La2Be3P4 in P-6m2, No. 187, -0.75% biaxial strain in the (0001) plane by DFT-PBE (remark: without LO-TO splitting) -> highest-frequency Γ mode without LO–TO splitting 716 1/cm
graphite (C) in P63/mmc, No. 194, +1% biaxial strain in the (0001) plane by DFT (LDA) (remark: without LO-TO splitting) -> highest-frequency Γ mode without LO–TO splitting 1551 1/cm; vs expt.: unstrained C (graphite, P63/mmc): highest zone-centre phonon 1588 cm⁻¹ (E2u intralayer mode, IR active, infrared reflectance)
3R-MoS2 in R3m by r2SCAN+rVV10 (remark: without LO-TO splitting) -> highest-frequency Γ mode without LO–TO splitting 469 1/cm; vs expt.: MoS2 (P63/mmc): highest zone-centre phonon 470 cm⁻¹ (300 K, infrared reflectivity)
KRbS3 in Cmc21, No. 36, +3% uniaxial strain along [001], other dimensions held by DFT-PBEsol (remark: without LO-TO splitting) -> highest-frequency Γ mode without LO–TO splitting 457 1/cm
Ga3InSe3S in P3m1, No. 156, -1% biaxial strain in the (0001) plane by PBE+D3(BJ) (remark: without LO-TO splitting) -> highest-frequency Γ mode without LO–TO splitting 320 1/cm
2H-SiGe, +1.2% uniaxial strain along [11-20] by PET-OMAD-S (machine-learned potential) (remark: without LO-TO splitting) -> highest-frequency Γ mode without LO–TO splitting 397 1/cm; vs expt.: Si0.5Ge0.5 (diamond-type random alloy, Fd-3m): highest zone-centre phonon 490 cm⁻¹ (film, 300 K, Raman scattering)
W3MoO12 in P4, -2% biaxial strain in the (100) plane by PET-OMat-S (machine-learned potential) (remark: without LO-TO splitting) -> highest-frequency Γ mode without LO–TO splitting 1025 1/cm
AsAlO3 in R3m, No. 160 by SevenNet-l3i5+D3(BJ) (machine-learned potential) (remark: without LO-TO splitting) -> highest-frequency Γ mode without LO–TO splitting 761 1/cm
Ti2SrBaO6 in Fm-3m, No. 225, -1.5% uniaxial strain along [111] by DFT-PBEsol (remark: without LO-TO splitting) -> highest-frequency Γ mode without LO–TO splitting 798 1/cm
B19 PdTi, +1.5% uniaxial strain along [010] by DFT-r2SCAN (remark: without LO-TO splitting) -> highest-frequency Γ mode without LO–TO splitting 241 1/cm
Tl2TeCl6 in Fm-3m, No. 225, -2% uniaxial strain along [001] by PET-MAD-S 1.6 (machine-learned potential) (remark: without LO-TO splitting) -> highest-frequency Γ mode without LO–TO splitting 304 1/cm
GaCuSeTe in P3m1, No. 156 by PET-MAD-S 1.6 (machine-learned potential) (remark: without LO-TO splitting) -> highest-frequency Γ mode without LO–TO splitting 277 1/cm
NbMoN2 in P-6m2 by SevenNet-0 (machine-learned potential) (remark: without LO-TO splitting) -> highest-frequency Γ mode without LO–TO splitting 480 1/cm
IrCo3Si4 in R3, No. 146 by PET-OMat-S (machine-learned potential) (remark: without LO-TO splitting) -> highest-frequency Γ mode without LO–TO splitting 430 1/cm
Ag2La in P6/mmm, No. 191 by DFT-r2SCAN (remark: without LO-TO splitting) -> highest-frequency Γ mode without LO–TO splitting 151 1/cm
WSe2, sheet, +2% biaxial strain in its plane by DFT-PBE (remark: without LO-TO splitting) -> highest-frequency Γ mode without LO–TO splitting 292 1/cm
WMoS4 in P-6m2, -1% uniaxial strain along [11-20] by PET-OMAD-S+D3(BJ) (machine-learned potential) (remark: without LO-TO splitting) -> highest-frequency Γ mode without LO–TO splitting 471 1/cm
Cu2NiIr in P4mm, No. 99 by SevenNet-l3i5 (machine-learned potential) (remark: without LO-TO splitting) -> highest-frequency Γ mode without LO–TO splitting 208 1/cm
In3P2Sb in I-4m2, No. 119 by DFT-PBE (remark: without LO-TO splitting) -> highest-frequency Γ mode without LO–TO splitting 289 1/cm; vs expt.: In3P2Sb (alloy, F-43m): highest zone-centre phonon 295 cm⁻¹ (film, room-temperature Raman scattering)
Sn2Co2RuMn in P-3m1, No. 164 by PET-OMat-S (machine-learned potential) (remark: without LO-TO splitting) -> highest-frequency Γ mode without LO–TO splitting 221 1/cm
Heusler VMn2Al in Fm-3m by DFT-PBEsol (remark: doubtful; without LO-TO splitting) -> highest-frequency Γ mode without LO–TO splitting 384 1/cm
AlGa2PAs2 in Imm2, No. 44 by PET-OMat-S (machine-learned potential) (remark: without LO-TO splitting) -> highest-frequency Γ mode without LO–TO splitting 400 1/cm
purple plague (AuAl2) in Fm-3m, -1% uniaxial strain along [111] by PET-OMAD-S (machine-learned potential) (remark: without LO-TO splitting) -> highest-frequency Γ mode without LO–TO splitting 263 1/cm
spinel Cr2MgS4 by DFT-r2SCAN (remark: without LO-TO splitting) -> highest-frequency Γ mode without LO–TO splitting 384 1/cm
wurtzite InN in P63mc by DFT-PBE (remark: without LO-TO splitting) -> highest-frequency Γ mode without LO–TO splitting 538 1/cm; vs expt.: InN (F-43m): highest zone-centre phonon 457 cm⁻¹ (film, Raman scattering)
SnPb6Se7 in I4/mmm, No. 139 by MACE-MPA-0 (machine-learned potential) (remark: without LO-TO splitting) -> highest-frequency Γ mode without LO–TO splitting 156 1/cm
GaAl6BSb8 in P-42m by PET-OMAD-S (machine-learned potential) (remark: without LO-TO splitting) -> highest-frequency Γ mode without LO–TO splitting 482 1/cm
L12 AuPd3 by DFT-PBEsol (remark: without LO-TO splitting) -> highest-frequency Γ mode without LO–TO splitting 204 1/cm
ZnSiN2 in R3m, No. 160 by PET-OMAD-S+D3(BJ) (machine-learned potential) (remark: without LO-TO splitting) -> highest-frequency Γ mode without LO–TO splitting 1026 1/cm
AlAgAs2P2 in C2, No. 5 by DFT-PBEsol (remark: without LO-TO splitting) -> highest-frequency Γ mode without LO–TO splitting 394 1/cm
PtCs2C2 in P-3m1, No. 164 by CHGNet 0.3.0 (machine-learned potential) (remark: without LO-TO splitting) -> highest-frequency Γ mode without LO–TO splitting 1697 1/cm; vs expt.: highest zone-centre phonon 1835 cm⁻¹ (powder, Raman)
Hf3La2SrO9 in P-3m1, No. 164 by SevenNet-0 (machine-learned potential) (remark: without LO-TO splitting) -> highest-frequency Γ mode without LO–TO splitting 657 1/cm